Compound  Space group  Case  measured  Functional  Cell volume per atom [A^3/atom]
Y2Ga3N5  Immm  -  -  GGA-PBEsol  11.6
chalcopyrite GaCuS₂  -  -  volume 18.75 Å³/atom (diffraction)  PBEsol+D3(BJ)  18.0
Mo₂As₂O  R3̄m, no. 166  +1.5% uniaxial strain along [0001]  -  LAK  21.1
rutile MoO2  P42/mnm  -  volume 11.02 Å³/atom (diffraction)  CHGNet 0.3.0 (machine-learned potential)  12.2
CdSr  Pm3̄m, no. 221  -  volume 32.07 Å³/atom (diffraction)  GGA-PBEsol  31.5
LuYO₃  P3m1, no. 156  -  -  r²SCAN  13.2
In2Ga2N3F3  R3  -  -  PET-MAD-S 1.6 (machine-learned potential)  13.6
cubic TiPbO₃  Pm3̄m, no. 221  -  TiPbO3 (P4mm): volume 12.67 Å³/atom (158 K, diffraction)  optB88-vdW  12.5
sulphotsumoite (Bi₃Te₂S)  -  -  -  PBE+D4  31.5
AgAuHgSiS4  I-4  -  -  LDA  21.1
Ga₂Zn₂Au  Ccc2, no. 37  -  -  GGA-PBE  18.2
Ni₃Co₃Fe₂  P4mm, no. 99  +0.5% uniaxial strain along [001]  -  MACE-MPA-0 (machine-learned potential)  11.3